According to r²SCAN+rVV10, monoclinic Pb$_{2}$Zr$_{3}$S$_{8}$ (space group C2/m) has a mean atomic volume of 25.2 Å3/atom.
At the r2SCAN level, orthorhombic Cu$_{5}$AgZn$_{6}$ (space group Cmmm) shows a (ρλ)_max (worst transport axis) of 8.66 ×10⁻¹⁶ Ω m².
According to r2SCAN, orthorhombic Ni$_{2}$Ge (space group Pmmn) has a n(Ni 3d) per atom summed over filled states of 8.9, a DOS-weighted average of E − E$_{F}$ over occupied Ni 3d states of -1.95 eV, a n(Ge 4s) per atom summed over filled states of 1.5, a DOS-weighted average of E − E$_{F}$ over occupied Ge 4s states of -9.81 eV, a n(Ge 4p) per atom summed over filled states of 3.1 and a DOS-weighted average of E − E$_{F}$ over occupied Ge 4p states of -4.64 eV.
At the r2SCAN level, tetragonal LaYSi (space group I4/mmm) shows a La atomic magnetic moment μ(La) of 0.25 μB, an Y atomic magnetic moment μ(Y) of 0.15 μB and a Si atomic magnetic moment μ(Si) of -0.05 μB.
At the r2SCAN level, orthorhombic Nb$_{2}$WSi$_{6}$ (space group C222) shows a ΔE$_{f}$ of -0.44 eV per atom.
At the r²SCAN+U level, monoclinic FeRhO$_{4}$ (space group P2$_{1}$/c) shows a V$_{zz}$ at the Fe nucleus of 2.95 ×10²¹ V/m², a Fe quadrupolar asymmetry parameter η$_{Q}$ of 0.51, a V$_{zz}$ at the Rh nucleus of -6.17 ×10²¹ V/m² and a Rh quadrupolar asymmetry parameter η$_{Q}$ of 0.49.
According to HSE06, monoclinic GaS$_{2}$BrO$_{8}$ (space group C2/m) has a calculated minimum direct band gap of 3.99 eV and a calculated fundamental gap including spin–orbit effects of 3.97 eV.
According to r2SCAN, monoclinic FeCoSi$_{2}$ (space group Cm) has a stiffness coefficient c$_{46}$ of -2.9 GPa.
At the r2SCAN level, MgMoSn4 (space group I4/mcm) shows a modulus of the molybdenum nuclear quadrupole coupling e²Qq/h of 2.75 MHz, a highest nuclear quadrupole resonance frequency of molybdenum of 0.825 MHz, a V$_{zz}$ at the Sn nucleus of -20.4 ×10²¹ V/m² and a Sn quadrupolar asymmetry parameter η$_{Q}$ of 0.67.
At the HSE06 level, monoclinic Pr$_{2}$Ti$_{2}$O$_{7}$ (space group P2$_{1}$) (remark: 4f levels left out) shows a calculated minimum direct band gap of 4.52 eV.
At the r2SCAN level, tetragonal Y$_{2}$AgAl (space group P4/mmm) shows a shear modulus μ of 36.0 GPa, a tensile modulus of 91.9 GPa, a Poisson's ratio of 0.28, a density ρ of 5.46 g cm⁻³, a bulk modulus B of 68.4 GPa and an A^U of 0.69.
According to r²SCAN shifted to the HSE06 gap, cubic Sr$_{3}$W$_{5}$N$_{12}$ (space group Ia$\bar{3}$d) has an absorption coefficient at 589 nm from direct transitions of 17 per μm and an ideal solar cell efficiency for a 0.5 μm thick absorber with direct absorption only of 22.2 %.
At the r²SCAN+U level, orthorhombic CsCuCrF$_{6}$ (space group Imma) shows a ΔE$_{f}$ of -2.71 eV per atom.
At the r2SCAN level, monoclinic MnPaSeS$_{2}$ (space group P2$_{1}$/m) shows a calculated band gap of 0.30 eV.
According to r2SCAN, orthorhombic ScTi$_{2}$Pt$_{2}$In$_{3}$ (space group Amm2) has a magnetic moment of 0.00 μB/atom.
At the r2SCAN level, VMnFe2 (space group P4/mmm) shows a ΔE$_{f}$ of -0.02 eV per atom.
According to r2SCAN, trigonal Ag$_{5}$In$_{2}$O$_{6}$ (space group P$\bar{3}$1m) has an average volume of silver atoms by Bader partitioning of 17.5 Å³, an average volume of indium atoms by Bader partitioning of 11.6 Å³ and an average volume of oxygen atoms by Bader partitioning of 12.2 Å³.
At the r²SCAN+rVV10 shifted to the HSE06 gap level, monoclinic TlPaI$_{6}$ (space group C2/m) shows a calculated absorption onset energy minus bandgap of 0.32 eV, a photon energy hν at the 10 per micron onset of direct absorption of 2.82 eV, an absorption coefficient at 589 nm from direct transitions of 0.00 per μm and an ideal solar cell efficiency for a 0.5 μm thick absorber with direct absorption only of 8.3 %.
In experiments on BaSnS2 (P21/c), the volume is 28.57 Å³/atom (diffraction). According to r²SCAN+rVV10, BaSnS2 (space group Pmc21) has a mean atomic volume of 27.8 Å3/atom.
According to r²SCAN+rVV10, ZrTe3 (space group Cmcm) has a plasma frequency of 3.30 eV, a Fermi velocity v$_{F}$ (rms) of 6.89 ×10⁵ m/s, a bulk resistivity × electron mean free path of 35.1 ×10⁻¹⁶ Ω m², a lowest plasma frequency ω$_{p}$ of 0.78 eV, a ħω_p (max) of 5.14 eV and a product of bulk resistivity and mean free path (ρ$_{0λ}$) along the optimal axis of 16.8 ×10⁻¹⁶ Ω m².
According to r2SCAN, tetragonal SrRuAsF (space group P4/nmm) has a reflectivity at 450 nm of 32 %, a reflectivity at 550 nm of 47 %, a reflectivity at 633 nm of 42 % and a reflectivity at 650 nm of 40 %.
At the r2SCAN level, orthorhombic NiCu$_{2}$Au (space group Pmmm) shows a D(E$_{F}$) of 0.38 per eV per atom.
According to r2SCAN, hexagonal Hf$_{3}$CoAl$_{3}$Si$_{2}$ (space group P$\bar{6}$2m) has a D(E$_{F}$) of 0.43 per eV per atom.
According to r2SCAN, orthorhombic Y$_{3}$Sc$_{2}$Zn$_{3}$ (space group Immm) has an Im ε$_{inter}$ at ħω = 3 eV of 12 and an Im ε$_{inter}$ at ħω = 5 eV of 4.8.
According to r²SCAN+rVV10, Tl3LaY2S6 (space group C2/m) has a valence-band separation E$_{v1}$ − E$_{v2}$ of 1.05 eV.
At the r2SCAN level, monoclinic Pd$_{8}$InSb$_{2}$ (space group C2/m) shows a calculated fundamental gap including spin–orbit effects of 0.00 eV.
At the r²SCAN + spin-orbit coupling level, monoclinic C$_{2}$H$_{7}$NS (space group Cc) shows a valence-band spin splitting of 0.00 meV, a VB spin-splitting coefficient α of 0.05 eV Å and a conduction-electron spin splitting of 1 meV.
At the r2SCAN level, CaAgSn2S4 (space group P2/m) shows a ratio of absorption cross-section to particle volume for a small sphere suspended in water at wavelengths of 400 to 700 nm of 7.7 μm²/μm³ and a ratio of absorption cross-section to particle volume for a small sphere suspended in water at wavelengths of 700 to 1350 nm of 6.7 μm²/μm³.
According to r2SCAN, tetragonal VRhGa$_{2}$ (space group P4/mmm) has an Im ε$_{inter}$ at ħω = 3 eV of 14 and an Im ε$_{inter}$ at ħω = 5 eV of 8.9.
At the r2SCAN level, cubic LiNbIrIn (space group F$\bar{4}$3m) shows a ratio of bulk modulus to shear modulus of 2.20, a longitudinal wave velocity of 5.02 km s⁻¹, a transverse wave speed c$_{T}$ of 2.67 km s⁻¹, a mean sound velocity v$_{m}$ of 2.98 km s⁻¹, a Debye temperature θ$_{D}$ of 353 K and a κ$_{L}$,min of 0.91 W m-1 K-1.
At the r2SCAN level, rhombohedral CaScSe$_{2}$ (space group R$\bar{3}$m) shows an average Bader charge of Ca of 1.43 e, an average Bader charge of Sc of 1.64 e and an average Bader charge of Se of -1.53 e.
At the r2SCAN level, NbVMn (space group Imma) shows a stiffness coefficient c$_{11}$ of 289 GPa, a stiffness coefficient c$_{12}$ of 89.9 GPa, a stiffness coefficient c$_{13}$ of 135 GPa, a stiffness coefficient c$_{22}$ of 306 GPa, a stiffness coefficient c$_{23}$ of 80.9 GPa and a stiffness coefficient c$_{33}$ of 262 GPa.